## AgCdC12 in No. 191
GGA-PBE results
volume: 15.6 Å³/atom

## Sr2BiNbO6 in I4/m
MACE-MPA-0 (machine-learned potential) results
volume: 15.4 Å³/atom

## ordered Sn0.5Ge0.5O in No. 129, under biaxial strain of -1.5% in the (001) plane
LDA results
volume: 14.7 Å³/atom

## Nb3CN2 in No. 164, under biaxial strain of -2.4% in the (0001) plane
GGA-PBEsol results
volume: 10.4 Å³/atom

## FeB-type TiB, under biaxial strain of +0.8% in the (001) plane
GGA-PBEsol results
volume: 10.5 Å³/atom
lab value: unstrained TiB (Pnma): volume 10.67 Å³/atom (diffraction)

## tetragonal perovskite BaTiO3, under biaxial strain of +0.75% in the (100) plane
rigid-ion Morse (force field) results
remark: doubtful
volume: 12.9 Å³/atom
lab value: unstrained BaTiO3 (P4mm): volume 12.81 Å³/atom (298 K, diffraction)

## hcp Lu
MACE-MPA-0 (machine-learned potential) results
volume: 29.1 Å³/atom
lab value: volume 29.69 Å³/atom (diffraction)

## Na3AsS4 in P-421c, at 3 GPa
LDA results
volume: 18.7 Å³/atom

## Ge2Sb2STe4 in Cm
PET-OMAD-S (machine-learned potential) results
volume: 28.8 Å³/atom

## Sr2BiTaO6 in No. 25, pressurized to 6 GPa
PET-OMAD-S+D3(BJ) (machine-learned potential) results
volume: 14.8 Å³/atom

## V2Nb in P-3m1
PET-OMat-S (machine-learned potential) results
volume: 15.6 Å³/atom

## W2MoGe2Si4 in No. 8
GGA-PBEsol results
volume: 14.1 Å³/atom

## spinel CoRh2O4, under biaxial strain of +2% in the (001) plane
GGA-PBEsol results
volume: 10.9 Å³/atom

## ordered Hf0.25Ti0.75Si0.75Ge0.25 in No. 6, under biaxial strain of +1.6% in the (010) plane
PET-OMAD-S (machine-learned potential) results
volume: 15.7 Å³/atom

## NiAl5 in No. 12, under biaxial strain of +1.5% in the (001) plane
r²SCAN results
volume: 14.7 Å³/atom

## ordered Al0.5Ga0.5P in No. 115
GGA-PBEsol results
volume: 20.3 Å³/atom

## Mn2SO4 in Pnma
PBE+U results
volume: 14.5 Å³/atom

## LiZnC12 in P6/mmm, +0.8% biaxial strain in the (11-20) plane
GGA-PBE results
volume: 13.7 Å³/atom

## Ge3Cr2As4 in No. 194
GGA-PBE results
volume: 18.9 Å³/atom

## NbZrV2Si4 in No. 25
GGA-PBEsol results
volume: 14.8 Å³/atom

## Cd2SeSO8 in No. 38, under biaxial strain of -1.6% in the (001) plane
CHGNet 0.3.0+D3(BJ) (machine-learned potential) results
volume: 13.6 Å³/atom

## ordered Sn0.25Ge0.25Si0.5O2 in No. 71
r²SCAN results
volume: 9.2 Å³/atom

## CdZn5Te6 in No. 156
PBE+D3 results
volume: 29.5 Å³/atom

## ordered MgTi0.5Hf0.5O3 in No. 146
LDA results
volume: 10.5 Å³/atom